DFT results

HSE06 run on trigonal Mg₂TiO₃ (space group No. 157) finished: theoretical Eg (direct) = 1.39 eV
HSE06 run on orthorhombic zinc monoantimonide (space group No. 61) finished: theoretical Eg (direct) = 0.95 eV, theoretical SOC-corrected band gap = 0.59 eV, mass per unit volume = 6.29 g/cm³, formation energy ΔEcp relative to the most competing phases = -2 meV atom⁻¹; vs measured: band gap = 0.56 eV, density = 6.41 g/cm³ (orthorhombic, specific gravity)
HSE06 run on rhombohedral MgSi₂C₂ (space group No. 166) finished: theoretical Eg (direct) = 3.21 eV, mass per unit volume = 3.10 g/cm³, formation energy ΔEcp relative to the most competing phases = 109 meV atom⁻¹
HSE06 run on monoclinic Cu₂ZnSiTe₃S (space group No. 8) finished: theoretical Eg (direct) = 1.26 eV
HSE06 run on hexagonal CaBe₂O₃ (space group No. 189) finished: theoretical Eg (direct) = 6.01 eV, mass per unit volume = 2.68 g/cm³, formation energy ΔEcp relative to the most competing phases = 61 meV atom⁻¹
HSE06 run on orthorhombic MgAlAsSe (space group No. 31) finished: theoretical Eg (direct) = 2.47 eV, mass per unit volume = 3.47 g/cm³
HSE06 run on monoclinic Na₆Cd₉TiSn₂O₁₈ (space group No. 5) finished: theoretical Eg (direct) = 2.38 eV, mass per unit volume = 6.34 g/cm³, formation energy ΔEcp relative to the most competing phases = 21 meV atom⁻¹
HSE06 run on CdS (space group P4/nmm) finished: theoretical Eg (direct) = 2.03 eV; vs measured: CdS (hexagonal, P63mc): band gap = 2.42 eV
HSE06+D3 run on monoclinic tellurium(IV) oxide (space group No. 15) finished: theoretical Eg (direct) = 4.86 eV, theoretical SOC-corrected band gap = 3.79 eV, mass per unit volume = 5.86 g/cm³, formation energy ΔEcp relative to the most competing phases = 12 meV atom⁻¹; vs measured: TeO2 (alpha-TeO2 (paratellurite), P41212): smallest direct gap = 3.79 eV (powder, diffuse reflectance spectroscopy); TeO2 (tetragonal, P41212): density = 5.99 g/cm³ (298 K, X-ray density); TeO2 (α, P41212): optical gap = 3.75 eV
HSE06 run on rhombohedral ThMo₆Se₂S₆ (space group No. 148) finished: theoretical Eg (direct) = 1.50 eV
HSE06 run on Cs4Cd2GeSiTe8 (space group Pca21) finished: theoretical Eg (direct) = 1.95 eV
r²SCANh run on orthorhombic SrAg₂SiS₄ (space group No. 23) finished: theoretical Eg (direct) = 2.23 eV, mass per unit volume = 4.34 g/cm³, formation energy ΔEcp relative to the most competing phases = -16 meV atom⁻¹; vs measured: SrAg2SiS4 (tetragonal, I-42m): density = 4.379 g/cm³ (X-ray density)